Q: What does LDA give for Ti4CSe (F222)?
A: The volume is 15.8 Å^3/atom.

Task: estimate the LDA result for substitutional germanium on the gallium site (6-fold site) in orthorhombic AlGa3Mg2O8 (No. 44) (substitution level 1/6).
Answer: calculated width of the largest electronic gap close to E_F 2.594 eV and calculated highest occupied to lowest unoccupied eigenvalue gap 0.000 eV

Task: estimate the PBE result for a film with its surfaces parallel to the (110) planes of Fe (about 10 Å thick, with cobalt in place of the outermost iron).
Answer: calculated energy band gap 0.00 eV

Q: What does RPBE give for the (11-20) surface of Cu4Al3 (R-3m) (5.4 Å film) (remark: doubtful: it includes the strain energy of another functional's geometry)?
A: The surface energy is 1.23 J/m^2.

Task: estimate the PBE result for rhombohedral F2HLi (No. 166) (at a (0001) biaxial strain of -2%, indices referred to the ordered structure's axes).
Answer: calculated width of the largest electronic gap close to E_F 8.209 eV and calculated highest occupied to lowest unoccupied eigenvalue gap 8.209 eV

Task: estimate the PET-OMat-S (machine-learned potential) result for a neutral lithium-on-niobium antisite defect (site 2 of 2) in rhombohedral LiNaNb2O6 (No. 146) (40-atom cell, chemical potentials of the pure elements).
Answer: ΔE_f 10.95 eV

Q: What does PBE+D3(BJ) give for neutral oxygen at an interstitial site in trigonal Se (No. 152) (calculated in a cell of 27 atoms)?
A: The maximum host-atom displacement is 0.476 angstrom.

Task: estimate the PBE+D3(BJ) result for rhombohedral BiI6Sb (No. 148).
Answer: volumetric mass density 5.489 g cm⁻³, mean NN distance 3.042 angstrom, unit-cell parameter a 7.460 angstrom, c-axis length 41.14 angstrom, average nearest-neighbor distance around Bi (CN = 6) 3.093 angstrom and average nearest-neighbor distance around Sb (CN = 6) 3.038 angstrom

Task: estimate the PBE result for tetragonal Ba2OPbSr (No. 123).
Answer: bulk modulus K 37 GPa

In experiments on bulk NSc (rock salt, Fm-3m), the band gap is 1.2 eV (ARPES).
Q: What does PBE give for B1 NSc(001) surface (6.8 Å thick film)?
A: The calculated energy band gap is 0.19 eV.

Task: estimate the PBE+D3 result for a neutral bismuth-on-indium antisite defect in a sheet of BiBr6In (+2.4% in-plane biaxial strain, 32-atom supercell).
Answer: E_vac − E_CBM 4.42 eV

When Mo (bcc, Im-3m) is measured, the vacancy formation energy is 3.2 eV (monovacancy, quenching).
Q: What does r2SCAN give for a neutral single vacancy in Mo (54-atom cell, chemical potentials of the pure elements) (remark: doubtful)?
A: The ΔE_f is 3.12 eV.

When Cd (hcp, P63/mmc) is measured, the work function is 4.08 eV.
Task: estimate the PBEsol result for hcp Cd(10-10) surface (10.2 Å thick film).
Answer: vacuum work function 4.18 eV

Task: estimate the r2SCAN+rVV10 result for AlBMo MAB phase(001) surface (7.7 Å thick film) (remark: doubtful: it includes the strain energy of another functional's geometry).
Answer: surface energy 3.22 J/m^2

Q: What does PET-OMat-S (machine-learned potential) give for TiWAl (Fmm2)?
A: The lowest zone-center optical phonon frequency (negative if imaginary) is 68.24 cm-1.

Q: What does PBEsol give for orthorhombic AlAs4Ga4P(100) surface (No. 44) (6.0 Å thick film)?
A: The IP is 5.16 eV.

Task: estimate the PBEsol result for a neutral N vacancy (site 2 of 4) in GeSi2N4 (Cc) (28-atom cell).
Answer: total spin moment m_s of the cell 1 μB and maximum spin magnetic moment on a single atom 0.223 μB

Q: What does r2SCAN+rVV10 give for the neutral cobalt vacancy in HT-CoLiO2 (28-atom cell, chemical potentials of the pure elements) (remark: doubtful: it includes the strain energy of another functional's geometry)?
A: The ΔE_f is 4.02 eV.

Q: What does PET-OMat-S+D3(BJ) (machine-learned potential) give for a free-standing 2D crystal of monoclinic MoS3Se3W2 (No. 8) (1-layer slab)?
A: The enthalpy of formation is -0.69 eV atom⁻¹.

Task: estimate the PW91 result for the neutral phosphorus vacancy in tetragonal B2NP (No. 115) (calculated in a cell of 32 atoms).
Answer: calculated width of the largest electronic gap close to E_F 0.783 eV and calculated highest occupied to lowest unoccupied eigenvalue gap 0.000 eV

When Pt (Fm-3m) is measured, the work function is 5.7 eV (approximate mid-value of reported values).
Q: What does PBE give for hcp Pt(11-20) surface (No. 194) (6.9 Å thick film)?
A: The vacuum work function is 4.99 eV.

Task: estimate the PBE result for rhombohedral Li3NbS3Te (No. 160).
Answer: bulk modulus K 10 GPa

Q: What does PBEsol give for the (100) surface of TiPtSi2 (Pmn21) (4.0 Å film)?
A: The mean NN distance is 2.443 angstrom, the separation of the film's two opposite outermost atomic planes is 2.266 angstrom and the minimum atomic pair distance r_min is 2.406 angstrom.

Experiment gives Ga2O3 (C2/m) an electron affinity of 4 eV (approximate).
Task: estimate the PBEsol result for the (0001) surface of α-Ga2O3 (R-3c) (4.5 Å film).
Answer: E_vac − E_CBM 3.81 eV

Q: What does PET-OMAD-S (machine-learned potential) give for substitutional magnesium on the indium site (site 1 of 4) in monoclinic AlAsIn4Sb4 (No. 8) (substitution level 1/12)?
A: The energy of substitution is 0.10 eV.

Task: estimate the PBEsol result for triclinic InLiNa3O6V (No. 1).
Answer: average nearest-neighbor distance around Na (CN = 4) 2.344 angstrom

Q: What does PBE give for trigonal CHfNZr(11-20) surface (No. 156) (9.6 Å thick film)?
A: The vacuum work function is 3.49 eV.

Q: What does r2SCAN+rVV10 give for a free-standing 2D crystal of 2H-S2W (3 monolayers)?
A: The energy of cleavage is 0.40 J/m^2.

Task: estimate the PBEsol result for tetragonal Hf4N5Zr (No. 139).
Answer: electronic density of states near the Fermi level (within about 0.4 eV) 0.300 states/eV per atom

Q: What does PBEsol give for substitutional copper on the gallium site in rhombohedral Ga2Li3 (No. 166) (substitution level 1/14)?
A: The energy of substitution is 0.54 eV.

Task: estimate the MACE-MPA-0 (machine-learned potential) result for orthorhombic GeSi5W3 (No. 42).
Answer: arithmetic mean of the Voigt and Reuss shear moduli 188.6 GPa and polycrystalline Young's modulus (Hill) 464.2 GPa

Task: estimate the PBE result for TiTaNbC3 (P3m1).
Answer: electronic density of states near the Fermi level (within about 0.2 eV) 0.316 states/eV per atom